r2SCAN+rVV10 gives RhSe2 [No. 227] a cell volume per atom of 20.8 Å³/atom. In the lab, RhSe2 (Pa-3) shows a volume of 17.84 Å³/atom (diffraction).
r2SCAN predicts that Ga3AlO6 [No. 5] has a calculated lowest direct bandgap of 3.55 eV. In experiments on Al0.5Ga1.5O3 (alloy, monoclinic beta, C2/m), the band gap is 5.15 eV (film, XPS energy loss onset).